First-principles data

Calculations on KSbS2 [C2/c] with r2SCAN+rVV10 yield a bulk elastic modulus of 21 GPa. With r2SCAN+U+rVV10, we obtain for NaCu(SO4)F [C2/c] a bulk elastic modulus of 65 GPa. Calculations on orthorhombic perovskite LaTmO3 with r²SCAN yield a bulk elastic modulus of 156 GPa. With r2SCAN+rVV10, we obtain for tetragonal LaVO4 [I4_1/amd] a bulk elastic modulus of 120 GPa. In experiments on LaVO4 (I41/amd), the bulk modulus is 93 GPa (nanostructure, high-pressure XRD).